LaInOSe2 in Aem2, No. 39 was studied in PBE0, where its theoretical direct band gap equals 2.681 eV.
CdMgSTe in Pmm2, No. 25 (-2.25% (100) biaxial strain) was studied in revPBE0, where its theoretical direct band gap equals 2.477 eV.
Within vdW-DF-cx, Mg2W3O8 in P63mc, No. 186 (remark: doubtful: the cells may differ in a second way, such as a distortion that only some of them made, so their differences needn't come from the stated change) is found to have a theoretical direct band gap of 1.053 eV.
CaMgS2 in P4/mmm was studied in LC-ωPBE, where its theoretical direct band gap equals 8.301 eV.
As measured, Cd0.5Zn0.5S0.5Se0.5 (wurtzite, P63mc) has a band gap of 2.43 eV (film, 300 K, optical transmission). Within HLE17, CdZnSSe in R3m, No. 160 is found to have a theoretical direct band gap of 1.553 eV.
Within r2SCAN-L, Sr4AsBiO in I4mm, No. 107 is found to have a theoretical direct band gap of 1.396 eV.
CdBe7S5Se3 in P3m1, No. 156 was studied in HSE06, where its theoretical direct band gap equals 2.950 eV.
HOF in P212121 (at 2 GPa) was studied in r2SCAN+D4, where its theoretical direct band gap equals 4.361 eV.
Within HSE06, GaAl2BAs4 in Pmm2, No. 25 (fixed GaAl2BP4 cell) is found to have a theoretical direct band gap of 1.264 eV.
Cs2TlIrCl6 in Fm-3m, No. 225 was studied in LDA, where its theoretical direct band gap equals 1.699 eV.
Within HSE06+D3(BJ), Bi4SOSe2Cl4 in Cm, No. 8 (+3% uniaxial strain parallel to [001]) is found to have a theoretical direct band gap of 2.342 eV.
Within HSE06, Cs2TiF6 in P-3m1, No. 164 is found to have a theoretical direct band gap of 7.302 eV.
Sc2InN3 in Immm, No. 71 (at 5 gigapascals) was studied in AM05, where its theoretical direct band gap equals 1.613 eV.
Within HSE06, Cu2SnS3 in Imm2, No. 44 (+2% (001) biaxial strain, out-of-plane dimension fixed) (remark: doubtful) is found to have a theoretical direct band gap of 0.522 eV.
Within rev-vdW-DF2, ZrHfS3Se in P3m1, No. 156 is found to have a theoretical direct band gap of 1.020 eV.
beta-Y2Si2O7 (+2% (001) biaxial strain) was studied in r2SCAN, where its theoretical direct band gap equals 5.220 eV.